DFT results

With r2SCAN, we obtain for monoclinic hafnium pyroarsenate in No. 14 a calculated smallest direct gap of 4.98 eV and a calculated band gap with SOC of 4.99 eV.
Calculations on Ba2V2Te2O11 in P21/m with HSE06 yield a calculated smallest direct gap of 4.61 eV, a calculated band gap with SOC of 4.57 eV and a calculated smallest direct gap including spin–orbit coupling (SOC) of 4.60 eV.
With r2SCAN+rVV10, we obtain for monoclinic C$_{14}$H$_{10}$O$_{4}$S$_{2}$ in No. 15 a calculated smallest direct gap of 2.50 eV.
Calculations on monoclinic Ca$_{3}$La$_{2}$Sn$_{4}$ in No. 14 with r2SCAN yield a calculated smallest direct gap of 0.19 eV and a calculated band gap with SOC of 0.12 eV.
Calculations on rhombohedral YMg$_{2}$PaS$_{6}$ in No. 146 with HSE06 yield a calculated smallest direct gap of 3.24 eV, a calculated band gap with SOC of 3.01 eV and a calculated smallest direct gap including spin–orbit coupling (SOC) of 3.04 eV.
Calculations on monoclinic Bi$_{3}$ScO$_{6}$ in No. 14 with HSE06 yield a calculated smallest direct gap of 3.45 eV, a calculated band gap with SOC of 2.95 eV and a calculated smallest direct gap including spin–orbit coupling (SOC) of 3.07 eV.
With r2SCAN+U, we obtain for monoclinic CuCd(SeO$_{3}$)$_{2}$ in No. 14 a calculated smallest direct gap of 2.35 eV.
Calculations on rhombohedral K$_{3}$MnSc$_{3}$Se$_{8}$ in No. 166 with HSE06 yield a calculated smallest direct gap of 0.60 eV.
Calculations on C12H22F3OP in Cc with HSE06 yield a calculated smallest direct gap of 5.12 eV and a calculated band gap with SOC of 5.11 eV.
Calculations on orthorhombic YSeBr in No. 59 with HSE06 yield a calculated smallest direct gap of 3.22 eV, a calculated band gap with SOC of 3.11 eV and a calculated smallest direct gap including spin–orbit coupling (SOC) of 3.11 eV.
Calculations on trigonal silicon phosphide in No. 164 with HSE06 yield a calculated smallest direct gap of 2.64 eV and a calculated band gap with SOC of 1.11 eV. In the lab, SiP (Cmc21) shows a band gap of 1.71 eV.
With HSE06, we obtain for Pb4AlSb3O13 in R3m a calculated smallest direct gap of 2.95 eV, a calculated band gap with SOC of 2.08 eV and a calculated smallest direct gap including spin–orbit coupling (SOC) of 2.82 eV.
Calculations on monoclinic Cu$_{5}$(SeO$_{3}$)$_{4}$Cl$_{2}$ in No. 14 with HSE06 yield a calculated smallest direct gap of 3.39 eV.
With GW (G0W0@r2SCAN), we obtain for trigonal Ba$_{3}$Y$_{2}$WO$_{9}$ in No. 164 a calculated smallest direct gap of 4.50 eV, a QP renormalization factor Z$_{VBM}$ of 0.76, a QP renormalization factor Z$_{CBM}$ of 0.81, a calculated band gap with SOC of 4.35 eV and a calculated smallest direct gap including spin–orbit coupling (SOC) of 4.43 eV.
With HSE06, we obtain for monoclinic CaCu$_{2}$GaF$_{8}$ in No. 12 a calculated smallest direct gap of 0.23 eV.
Calculations on monoclinic K$_{2}$LiAsO$_{4}$ in No. 12 with HSE06 yield a calculated smallest direct gap of 5.93 eV and a calculated band gap with SOC of 5.93 eV.
With HSE06, we obtain for orthorhombic Cu$_{3}$ScO$_{6}$ in No. 65 a calculated smallest direct gap of 1.81 eV.
Calculations on orthorhombic BaZnSnS$_{4}$ in No. 43 with HSE06 yield a calculated smallest direct gap of 3.42 eV, a calculated band gap with SOC of 3.39 eV and a calculated smallest direct gap including spin–orbit coupling (SOC) of 3.39 eV. Experiment gives it a band gap of 3.25 eV (orthorhombic).
Calculations on rhombohedral Ba$_{3}$AgSbO$_{6}$ in No. 167 with HSE06 yield a calculated smallest direct gap of 3.94 eV, a calculated band gap with SOC of 3.55 eV and a calculated smallest direct gap including spin–orbit coupling (SOC) of 3.89 eV.
With HSE06, we obtain for rhombohedral TlEuS$_{2}$ in No. 166 a calculated smallest direct gap of 1.05 eV.
With HSE06, we obtain for rhombohedral SrBi$_{2}$Al$_{2}$O$_{7}$ in No. 155 a calculated smallest direct gap of 4.68 eV, a calculated band gap with SOC of 4.47 eV and a calculated smallest direct gap including spin–orbit coupling (SOC) of 4.55 eV.
Calculations on C6H18CoHgN4S5Sb2 in P-1 with HSE06 yield a calculated smallest direct gap of 2.79 eV and a calculated band gap with SOC of 2.76 eV.
With HSE06, we obtain for orthorhombic SrCeS$_{3}$ in No. 62 a calculated smallest direct gap of 1.62 eV and a calculated band gap with SOC of 1.46 eV.
With HSE06, we obtain for Fr3AmF8 in I4/mmm a calculated smallest direct gap of 2.35 eV.